Calculated properties

We ran DFT (PBEsol) on 8H-SiC and found that its computed smallest direct gap is 2.916 eV. In experiments on SiC (cubic, F-43m), the smallest direct gap is 6.0 eV (300 K).
When orthorhombic ordered Sn0.5Ge0.1Si0.4 (Imm2, no. 44) is calculated with DFT (LDA), the computed smallest direct gap is 0.440 eV.
We ran revPBE+D3 on orthorhombic ordered Cd0.4Zn0.6Se0.2Te0.8 (Imm2, no. 44) (with the lattice vectors of Hg2Zn3SeTe4) and found that its computed smallest direct gap is 1.093 eV.
When O3-NaCoO2 (R-3m) (+3% uniaxial strain along [1-100], other dimensions held) is calculated with hybrid DFT (HSE06), the computed smallest direct gap is 4.189 eV.
When trigonal ordered CuIn0.5Ga0.5O2 (P-3m1, no. 164) (-1.2% isotropic strain within the (0001) plane) is calculated with PBE0, the computed smallest direct gap is 3.590 eV.
We ran PBE0 on tetragonal ordered Sn0.5Si0.5O2 (I41md, no. 109) and found that its computed smallest direct gap is 4.686 eV.
When B1 BaS (-2% axial strain in the [001] direction) is calculated with GW (G0W0 from PBE), the computed smallest direct gap is 3.422 eV. Experimentally, unstrained BaS (NaCl type, Fm-3m) has a smallest direct gap of 3.94 eV (single crystal, 2 K, direct gap at X point).
When monoclinic BaPbTi2O6 (Pm, no. 6) (-0.5% isotropic strain within the (001) plane) is calculated with DFT (PBE), the computed smallest direct gap is 1.944 eV.
When trigonal ordered In0.25Ga0.25Al0.5N (P3m1, no. 156) is calculated with DFT (LDA), the computed smallest direct gap is 1.363 eV.
We ran DFT (LDA) on YScInN3 (Cm) (+4.5% shear strain between [001] and [010]) and found that its computed smallest direct gap is 1.136 eV.
We ran PBE0@PBE on rhombohedral ordered ZnSn0.5Si0.5O3 (R3, no. 146) (+3.38% [0001]/[1-100] shear strain) and found that its computed smallest direct gap is 4.356 eV.
We ran HSEsol on rutile TiO2 (P42/mnm) (-2% biaxial strain in the (001) plane) and found that its computed smallest direct gap is 3.316 eV. In the lab, unstrained TiO2 (rutile, P42/mnm) shows a smallest direct gap of 3.2 eV.
When orthorhombic CuTaS3 (Pnma, no. 62) ((001) biaxial strain, ε∥ = +1.5%, ε⊥ = 0) is calculated with hybrid DFT (HSE06), the computed smallest direct gap is 1.173 eV. In the lab, unstrained CuTaS3 (Pnma) shows a band gap of 1.24 eV (photoluminescence).
We ran optB88-vdW on monoclinic GeSiN2O (Cc, no. 9) ((001) biaxial strain, ε∥ = +1.5%, ε⊥ = 0) and found that its computed smallest direct gap is 3.569 eV.
We ran HSE06@PBE on HfZrS4 (P-3m1) (-4.5% uniaxial strain along [1-100], other dimensions held) and found that its computed smallest direct gap is 2.252 eV.
We ran LDA (VWN) on γ-MgH2 (Pbcn before structural optimization) and found that its computed smallest direct gap is 3.405 eV.
We ran DFT (r2SCAN) on orthorhombic Ca2Mg2OF6 (Pmmn, no. 59) and found that its computed smallest direct gap is 5.322 eV.
When monoclinic InScO3 (C2/m, no. 12) is calculated with hybrid DFT (HSE06), the computed smallest direct gap is 4.641 eV.
When tetragonal Sb2O3 (P-421c, no. 114) is calculated with DFT (r2SCAN), the computed smallest direct gap is 2.688 eV. When Sb2O3 (orthorhombic, Pccn) is measured, the optical gap is 3.3 eV.
When rhombohedral ordered Cd0.2Mg0.8S0.8Te0.2 (R3m, no. 160) (-1% isotropic strain within the (0001) plane) is calculated with DFT (PBE), the computed smallest direct gap is 0.557 eV.
We ran GW (G0W0 from PBEsol) on tetragonal Li2TaSbO6 (P4/m, no. 83) and found that its computed smallest direct gap is 4.047 eV.
When gamma-InSe is calculated with DFT (LDA), the computed smallest direct gap is 0.216 eV. Experiment gives InSe (R3m) a smallest direct gap of 1.35 eV (rhombohedral).
We ran DFT (PBE) on rhombohedral LaAlO3 and found that its computed smallest direct gap is 4.091 eV. Experiment gives LaAlO3 (R-3c) a band gap of 5.6 eV (single crystal, optical measurement).
We ran WC on CdSc2O4 (Fd-3m) and found that its computed smallest direct gap is 2.743 eV.
When beta-NaFeO2-type ZnGeN2 is calculated with PBE0@PBE, the computed smallest direct gap is 3.606 eV. Experiment gives ZnGeN2 (Pna21) a band gap of 3.3 eV (orthorhombic).
We ran HSE06@PBE on rhombohedral ordered InGa0.5Al0.5O3 (R3, no. 146) (+3% isotropic strain within the (11-20) plane) and found that its computed smallest direct gap is 3.492 eV.
We ran DFT (LDA) on orthorhombic ordered In0.25Ga0.5Al0.25Sb (Pmm2, no. 25) ((001) biaxial strain, ε∥ = -2.4%, ε⊥ = 0) and found that its computed smallest direct gap is 0.488 eV.
We ran optB88-vdW on trigonal ordered Cd0.5Zn0.5Te (P3m1, no. 156) and found that its computed smallest direct gap is 0.593 eV.
When trigonal Cs3Ta2NbO9 (P-3m1, no. 164) is calculated with HSE06@PBE, the computed smallest direct gap is 3.346 eV.
When rhombohedral Li2Sr6SbAsO12 (R-3, no. 148) (+0.8% isotropic strain within the (11-20) plane) is calculated with DFT (r2SCAN), the computed smallest direct gap is 4.033 eV.
We ran GFN1-xTB (tight binding) on zinc-blende Si0.5Ge0.5 and found that its computed smallest direct gap is 1.858 eV.
When rhombohedral ordered Hg0.5Zn0.5S (R3m, no. 160) ((0001) biaxial strain, ε∥ = +3%, ε⊥ = 0) is calculated with HSE06@PBE, the computed smallest direct gap is 1.164 eV.